Computed values

| Formula | Symmetry | System | Functional | Remark | Calculated band gap [eV] | expt. |
|---|---|---|---|---|---|---|
| AuAg₂PdIn | R3m | -3.6% biaxial strain in the (0001) plane, other dimensions held | PBEsol | - | 0.0 | - |
| CdSSe4 | Pmn21 | -1.6% uniaxial strain along [100] | LDA | - | 0.5 | - |
| zinc-blende SnC | F4̄3m | +1.6% uniaxial strain along [110], other dimensions held | HSE06@PBE | - | 1.4 | - |
| Na2ZnSiO4 | Pc | +2.4% biaxial strain in the (001) plane | PBE | - | 3.1 | - |
| CrNb₃S₆ | P6₃22 | spins alternating (0001) planes | PBE | - | 0.0 | - |
| ordered Sn₀.₂₅Si₀.₂₅Ge₀.₅ | Pmm2 | -3% biaxial strain in the (010) plane | r2SCAN0 | doubtful: the step to a band edge, which was taken from another method's bands, may not hold here | 0.8 | - |
| ordered InGa₀.₅Al₀.₅S₃ | P6̄m2 | - | GW (G0W0 from PBE) | - | 1.2 | - |
| BiSBr | Pnma | on the lattice of BiSCl | PBE0@PBE | - | 3.2 | unstrained BiSBr (Pnma): band gap 1.95 eV (experimental value quoted from Springer Materials) |